Calculated properties

Within DFT (r2SCAN), the (110) cubic ZnV2O4 surface (space group Fd-3m, no. 227) (slab: large) is found to have an adsorption energy of H by r2SCAN of -0.81 eV, an adsorption energy of N by r2SCAN of 0.92 eV and an adsorption energy of H less that of N by r2SCAN of -1.735 eV.

Within DFT (r2SCAN), cubic SmTh3N4 (space group Pm-3m, no. 221) is found to have a density of 11.01 g/cm³, an energy above competing phases of 4 meV/atom and a states at Fermi level of 0.34 per eV per atom.

orthorhombic Sc2Co5B4 (space group Pbam, no. 55) was studied in DFT (r2SCAN), where its shear modulus equals 132 GPa and its Young's modulus equals 329 GPa.

Within r2SCAN+rVV10, monoclinic antimony triselenide (space group P2_1/c, no. 14) is found to have a bulk modulus of 20 GPa. Experimentally, Sb2Se3 (Pnma) has a bulk modulus of 32.7 GPa (powder, pressure-volume equation of state).